First-principles data

[DFT (r2SCAN)] intermetallic V12CrGa3 (Pmmm, No. 47): volume per atom = 13.4 Å³ per atom
[DFT (r2SCAN)] yttrium platinum gallium germanide Y3PtGa3Ge2 (P-62m, No. 189): volume per atom = 19.8 Å³ per atom
[DFT (r2SCAN)] scandium nickel palladium carbide Sc2NiPdC (P4/mmm, No. 123): volume per atom = 15.0 Å³ per atom
[r²SCAN+rVV10] SbOF (antimony(III) oxyfluoride) (P21/c, No. 14): volume per atom = 15.2 Å³ per atom [observed: SbOF (Pnma): volume = 16.62 Å³/atom (diffraction)]
[DFT (r2SCAN)] intermetallic Pd6Pt3Al (P21/m, No. 11): volume per atom = 14.8 Å³ per atom
[DFT (r2SCAN)] intermetallic HfFeAl (Amm2, No. 38): volume per atom = 15.7 Å³ per atom
[DFT (r2SCAN)] intermetallic Ti6WCo5 (Cmmm, No. 65): volume per atom = 13.8 Å³ per atom
[r²SCAN+U] Cr3FeO24P6 (P1, No. 1): volume per atom = 12.4 Å³ per atom
[DFT (r2SCAN)] CaH4C4O6 (calcium tartrate) (C2221, No. 20): volume per atom = 9.1 Å³ per atom [observed: volume = 9.19 Å³/atom (298 K, diffraction)]
[r²SCAN+rVV10] As2Ba4BrCl (P2/m, No. 10): volume per atom = 37.0 Å³ per atom
[DFT (r2SCAN)] Ba3InGa4 (C2/m): volume per atom = 31.3 Å³ per atom
[DFT (r2SCAN)] yttrium rhodium antimonide Y2Rh2Sb (Immm, No. 71): volume per atom = 21.1 Å³ per atom
[r²SCAN+U] yttrium vanadium tungsten oxide YVW2O8 (P2/c, No. 13): volume per atom = 11.9 Å³ per atom
[r²SCAN+rVV10] C10H11NOS (P-1, No. 2): volume per atom = 8.8 Å³ per atom [observed: volume = 9.58 Å³/atom (298 K, diffraction)]
[DFT (r2SCAN)] intermetallic Y2Fe3Sn5 (C2/m, No. 12): volume per atom = 21.1 Å³ per atom
[DFT (r2SCAN)] lanthanum zirconium nickel arsenide LaZrNi2As2 (P-3m1, No. 164): volume per atom = 18.2 Å³ per atom
[DFT (r2SCAN)] Y4AgS2 (Cmcm): volume per atom = 24.4 Å³ per atom
[DFT (r2SCAN)] K2Cu3CdF12 (R-3m): volume per atom = 14.4 Å³ per atom
[DFT (r2SCAN)] intermetallic SrScAu2 (P4/mmm, No. 123): volume per atom = 23.1 Å³ per atom
[DFT (r2SCAN)] Ta4Ir5Ga (Pmmm): volume per atom = 15.5 Å³ per atom
[r²SCAN+rVV10] C17H13BF4N2O3 (P-1, No. 2): volume per atom = 9.3 Å³ per atom
[r²SCAN+U] lithium strontium cobalt fluoride LiSrCoF6 (P21/c, No. 14): volume per atom = 13.0 Å³ per atom [observed: volume = 13.10 Å³/atom (diffraction)]
[DFT (r2SCAN)] lanthanum yttrium aluminum oxide LaY2AlO (P4/mmm, No. 123): volume per atom = 22.7 Å³ per atom
[r²SCAN+rVV10] CaAg2SnBr6 (R-3): volume per atom = 29.8 Å³ per atom
[r²SCAN+rVV10] HSrTe (R3m, No. 160): volume per atom = 25.4 Å³ per atom
[DFT (r2SCAN)] intermetallic DyCr4Al8 (I4/mmm, No. 139): volume per atom = 16.2 Å³ per atom
[DFT (r2SCAN)] Eu2MgVO6 (C2/m): volume per atom = 11.4 Å³ per atom
[DFT (r2SCAN)] lead gallium sulfide Pb2Ga2S5 (Pbca, No. 61): volume per atom = 23.6 Å³ per atom
[DFT (r2SCAN)] BCFeSc (P4/nmm, No. 129): volume per atom = 10.9 Å³ per atom
[DFT (r2SCAN)] zirconium vanadium copper germanide ZrVCu2Ge4 (P4mm, No. 99): volume per atom = 15.2 Å³ per atom
[DFT (r2SCAN)] As4Ni2Pd2TiZr2 (Pm, No. 6): volume per atom = 16.7 Å³ per atom
[DFT (r2SCAN)] Zr4GaSi (P4/mcc): volume per atom = 19.9 Å³ per atom